Simulation summary

In experiments on unstrained Cs2AgBiBr6 (double perovskite, Fm-3m), the band gap is 2.19 eV. We ran HSE06 on elpasolite Cs2AgBiBr6 (biaxially strained by +1% in the (001) plane) and found that its calculated band gap is 2.18 eV.
Measurements on unstrained In0.75Ga0.25As (alloy, F-43m) find a band gap of 0.57 eV (12 K, band-to-band photoluminescence peak). When In3GaAs4 (space group P-4m2) (on the lattice of In3GaSb4) is calculated with HSEsol, the calculated band gap is 0.00 eV.
We ran optB86b-vdW on Mg2V4CN (space group P-3m1, No. 164) and found that its calculated band gap is 0.00 eV.
We ran r²SCAN on MgZn3Ge4As8 (space group P1) and found that its calculated band gap is 0.68 eV.
We ran r²SCAN on B5P3AsSb (space group R3m, No. 160) and found that its calculated band gap is 0.27 eV.
We ran HSE06 on InB4N5 (space group I-4m2, No. 119) and found that its calculated band gap is 2.89 eV.
When MgCd3S3Se (space group P3m1, No. 156) (at p = 3 GPa) is calculated with r²SCAN, the calculated band gap is 1.62 eV.
We ran HSE06 on Y2GeS (space group I-42d, No. 122) (at the lattice parameters of In2GeS) and found that its calculated band gap is 0.61 eV.